Simulation summary

With HSE06 hybrid DFT, we obtain for the $\mathrm{O_{F}}$ defect in rhombohedral potassium hexafluorophosphate (R$\bar{3}$) (O doping level: 4.17%) a theoretical max. energy gap near E$_F$ of 4.466 eV, a theoretical gap between the highest occupied and lowest unoccupied levels of 3.864 eV, a net spin magnetic moment per cell of 1 Bohr magnetons and a maximum spin magnetic moment on a single atom of 0.756 Bohr magnetons.
Calculations on monoclinic MgGaAlO$_4$ (C2/m) with HISS yield a theoretical max. energy gap near E$_F$ of 6.823 eV and a theoretical gap between the highest occupied and lowest unoccupied levels of 6.823 eV.
Calculations on the $\mathrm{B_{C}}$ defect in monoclinic KC$_2$N$_2$I (C2/m) (sublattice concentration 1/8) with HSE06 hybrid DFT yield a theoretical max. energy gap near E$_F$ of 4.622 eV, a theoretical gap between the highest occupied and lowest unoccupied levels of 1.012 eV, a net spin magnetic moment per cell of 1 Bohr magnetons and a maximum spin magnetic moment on a single atom of 0.348 Bohr magnetons.
Calculations on the neutral $\mathrm{Li_{i}}$ defect in rhombohedral BaSrBiSbO$_6$ (R3) (cell size N$_{atoms}$ = 30) with optB88-vdW yield a theoretical max. energy gap near E$_F$ of 1.630 eV and a theoretical gap between the highest occupied and lowest unoccupied levels of 0.000 eV.
Calculations on monoclinic Y$_3$Sc$_2$In$_3$N$_8$ (C2/m) with DD-PBE0 yield a theoretical max. energy gap near E$_F$ of 2.137 eV and a theoretical gap between the highest occupied and lowest unoccupied levels of 2.137 eV.
With DFT-LDA, we obtain for Re substituting for Mg in wolframite-type MgWO4 (P2/c) (1 in 4) a theoretical max. energy gap near E$_F$ of 2.244 eV and a theoretical gap between the highest occupied and lowest unoccupied levels of 0.000 eV. In experiments on undoped MgWO4 (wolframite, P2/c), the band gap is 4.06 eV (direct, optical absorption).
With HSE06 hybrid DFT, we obtain for monoclinic In$_4$Al$_3$P$_2$As$_5$ (Cm) a theoretical max. energy gap near E$_F$ of 1.244 eV and a theoretical gap between the highest occupied and lowest unoccupied levels of 1.244 eV.
With DD-RSH-CAM, we obtain for monoclinic ScInZnSe$_3$ (P2$_1$/m) a theoretical max. energy gap near E$_F$ of 1.638 eV and a theoretical gap between the highest occupied and lowest unoccupied levels of 1.638 eV.
Calculations on Y6NiI10 (P-1) with HSE06 hybrid DFT yield a theoretical max. energy gap near E$_F$ of 2.139 eV and a theoretical gap between the highest occupied and lowest unoccupied levels of 0.994 eV.
With DD-r²SCANH, we obtain for the $\mathrm{Y_{Ba}}$ defect (10-fold site) in hexagonal Ba$_4$OBr$_6$ (P6$_3$mc) (sublattice concentration 1/16) a theoretical max. energy gap near E$_F$ of 4.871 eV, a theoretical gap between the highest occupied and lowest unoccupied levels of 1.864 eV, a net spin magnetic moment per cell of 1 Bohr magnetons and a maximum spin magnetic moment on a single atom of 0.145 Bohr magnetons.
Calculations on the neutral $\mathrm{V_{Cs}}$ defect in rhombohedral CsNa$_2$Bi (R$\bar{3}$m) (cell size N$_{atoms}$ = 32) with HSE06 hybrid DFT yield a theoretical max. energy gap near E$_F$ of 0.418 eV and a theoretical gap between the highest occupied and lowest unoccupied levels of 0.000 eV.
Calculations on Hg substituting for Zn (site 2 of 2) in MgCd2Zn2O5 (Cm) (1 in 6) with DD-r²SCANH yield a theoretical max. energy gap near E$_F$ of 2.294 eV and a theoretical gap between the highest occupied and lowest unoccupied levels of 2.294 eV.
With HSE06 hybrid DFT, we obtain for monoclinic LuBiO$_3$ (Cc) a theoretical max. energy gap near E$_F$ of 4.034 eV and a theoretical gap between the highest occupied and lowest unoccupied levels of 4.034 eV.
Calculations on Co substituting for Pt in 1T-PtS2 (P-3m1) (1 in 9) with HSE06 hybrid DFT yield a theoretical max. energy gap near E$_F$ of 0.744 eV and a theoretical gap between the highest occupied and lowest unoccupied levels of 0.000 eV. Experimentally, undoped PtS2 (P-3m1) has a band gap of 0.7 eV (powder, quoted from Hulliger).
Calculations on cubic MgCuP (F$\bar{4}$3m) with DD-r²SCANH yield a theoretical max. energy gap near E$_F$ of 1.543 eV and a theoretical gap between the highest occupied and lowest unoccupied levels of 1.543 eV.
With optB88-vdW, we obtain for cubic SiC$_2$N$_4$ (Pn$\bar{3}$m) a theoretical max. energy gap near E$_F$ of 4.245 eV and a theoretical gap between the highest occupied and lowest unoccupied levels of 4.245 eV.
Calculations on orthorhombic distrontium stannate (Pbam) with HSE06 hybrid DFT yield a theoretical max. energy gap near E$_F$ of 4.137 eV and a theoretical gap between the highest occupied and lowest unoccupied levels of 4.137 eV. In the lab, Sr2SnO4 (Cmce) shows an optical gap of 4.6 eV (roughly, at an unstated temperature, by optical absorption).
Calculations on the $\mathrm{Se_{O}}$ defect (4-fold site) in cubic Zn$_4$B$_6$O$_{13}$ (I$\bar{4}$3m) (Se doping level: 3.85%) with HSE06 hybrid DFT yield a theoretical max. energy gap near E$_F$ of 5.042 eV and a theoretical gap between the highest occupied and lowest unoccupied levels of 5.042 eV. In experiments on undoped Zn4B6O13 (I-43m), the band gap is 5.71 eV (UV cutoff edge in transmission).
Calculations on the neutral $\mathrm{Cs_{K}}$ defect in trigonal CsK$_2$ScP$_2$O$_8$ (P$\bar{3}$m1) (cell size N$_{atoms}$ = 28) with HSE06 hybrid DFT yield a theoretical max. energy gap near E$_F$ of 6.115 eV and a theoretical gap between the highest occupied and lowest unoccupied levels of 6.115 eV.
Calculations on monoclinic Sb$_2$AsS$_2$ (C2/m) with r²SCANh yield a theoretical max. energy gap near E$_F$ of 0.768 eV and a theoretical gap between the highest occupied and lowest unoccupied levels of 0.768 eV.
With HSE06 hybrid DFT, we obtain for the $\mathrm{Sn_{Al}}$ defect in tetragonal Cu$_2$AlBS$_4$ (I$\bar{4}$) (sublattice concentration 1/4) (remark: doubtful) a theoretical max. energy gap near E$_F$ of 1.302 eV.
With DD-r²SCANH+SOC, we obtain for the $\mathrm{Cd_{Zn}}$ defect in orthorhombic SrCaZnPAs (Cmc2$_1$) (sublattice concentration 1/6) a theoretical max. energy gap near E$_F$ of 1.645 eV and a theoretical gap between the highest occupied and lowest unoccupied levels of 1.645 eV.
With evGW@r²SCAN, we obtain for the neutral $\mathrm{S_{i}}$ defect in orthorhombic Cd$_6$SSe$_2$Te$_3$ (Pmm2) (cell size N$_{atoms}$ = 24) a theoretical max. energy gap near E$_F$ of 1.517 eV and a theoretical gap between the highest occupied and lowest unoccupied levels of 1.517 eV.
Calculations on tetragonal InAl$_4$P$_2$As$_3$ (I$\bar{4}$m2) with r2SCAN meta-GGA yield a theoretical max. energy gap near E$_F$ of 1.647 eV and a theoretical gap between the highest occupied and lowest unoccupied levels of 1.647 eV.
With HSE06+D3(BJ), we obtain for trigonal HfZr$_2$S$_4$Se$_2$ (P$\bar{3}$m1) a theoretical max. energy gap near E$_F$ of 1.269 eV and a theoretical gap between the highest occupied and lowest unoccupied levels of 1.269 eV.
Calculations on monoclinic wolframite scandium orthoniobate with HSE06 hybrid DFT yield a theoretical max. energy gap near E$_F$ of 5.146 eV and a theoretical gap between the highest occupied and lowest unoccupied levels of 5.146 eV. As measured, it has a band gap of 4.8 eV (monoclinic wolframite-type, powder, UV-vis diffuse reflectance).
Calculations on a bismuth atom occupying a phosphorus lattice site (Bi_P) in cubic RbK2P (Fm-3m) (substituted fraction x = 1/8) with HSE06 hybrid DFT yield a theoretical max. energy gap near E$_F$ of 1.481 eV and a theoretical gap between the highest occupied and lowest unoccupied levels of 1.481 eV.
Calculations on the $\mathrm{Mg_{Pt}}$ defect in cooperite (platinous sulfide) (Mg doping level: 12.5%) with DFT (PBEsol) yield a theoretical max. energy gap near E$_F$ of 0.341 eV and a theoretical gap between the highest occupied and lowest unoccupied levels of 0.341 eV. In the lab, undoped PtS (P42/mmc) shows a band gap of 0.64 eV (thermal gap).
With DD-PBE0, we obtain for tetragonal barium zirconium oxide (I4/mcm) a theoretical max. energy gap near E$_F$ of 5.205 eV and a theoretical gap between the highest occupied and lowest unoccupied levels of 5.205 eV. Experimentally, BaZrO3 (cubic perovskite, Pm-3m) has a band gap of 5.3 eV.
With DFT (PBEsol), we obtain for the $\mathrm{Sb_{Ca}}$ defect in cubic monocalcium silicate perovskite (Pm$\bar{3}$m) (sublattice concentration 1/8) (remark: doubtful: the cell's symmetry or starting geometry may have kept it from a lower structure) a theoretical max. energy gap near E$_F$ of 3.723 eV and a theoretical gap between the highest occupied and lowest unoccupied levels of 0.000 eV.
With HSE06+D3(BJ), we obtain for HfTiSnS6 (P3m1, trigonal) a theoretical max. energy gap near E$_F$ of 1.086 eV and a theoretical gap between the highest occupied and lowest unoccupied levels of 1.086 eV.
Calculations on the neutral $\mathrm{Li_{Ag}}$ defect (site 1 of 2) in rhombohedral LiAg$_2$BiCl$_6$ (R3) (cell size N$_{atoms}$ = 30) with AM05 yield a theoretical max. energy gap near E$_F$ of 2.823 eV and a theoretical gap between the highest occupied and lowest unoccupied levels of 2.823 eV.